formula, space group, system, lab value, method, remark, result
GeBi3SbTe7, P3m1, -1.5% biaxial strain in the (0001) plane, -, rVV10, -, theoretical minimum direct band gap 0.407 eV
Hf2TiMoSi4, Pm, +2% biaxial strain in the (001) plane, -, DFT (r2SCAN), -, maximum first-shell Mo–neighbour separation r_max 2.756 Å; lattice strain Δd/d_0 of the (001) planes -1.868 %
Cu3Se2, Cmm2, -3.6% biaxial strain in the (001) plane, -, DFT (r2SCAN), -, theoretical electronic band gap 0.00 eV
Rb2Al2SO3, R-3m, -, -, SevenNet-0 (machine-learned potential), -, bulk elastic modulus 63 GPa
manganese monoantimonide, P63/mmc, started as Pnma, volume = 21.42 Å³/atom (diffraction), DFT (PBEsol), -, average volume per atom 18.8 Å^3/atom
Mg2AgCd, Fm-3m, at 8 GPa, -, DFT (PBEsol), without LO-TO splitting, maximum zone-center phonon frequency (no LO-TO splitting) 268 1/cm
AlB3N4, Imm2, at 1.5 GPa, -, r2SCAN+D3(BJ), doubtful, harmonic mean of the directional hole effective masses 1.128 m_0
delafossite AgRhO2, R-3m, -, "optical gap = 1.7 eV (the onset of absorption, at an unstated temperature, by diffuse reflectance, on a powder in KBr)", RPBE, -, theoretical electronic band gap 0.50 eV
Nb3ZrO8, Cmmm, +3.6% biaxial strain in the (010) plane, -, DFT (PBE), -, theoretical electronic band gap 0.00 eV
SnGeSi2O8, Pmmm, +2.25% shear strain between [100] and [001], -, rigid-ion Morse (force field), -, E_strain 1.455 meV/atom; τ_shear 2.185 GPa
Mg3InGaO6, R3m, -, -, mBJ, doubtful, harmonic mean of the directional hole effective masses 2.671 m_0
thortveitite-type Mg2As2O7, C2/m, -, -, DFT (PBE), doubtful, harmonic mean of the directional hole effective masses 1.354 m_0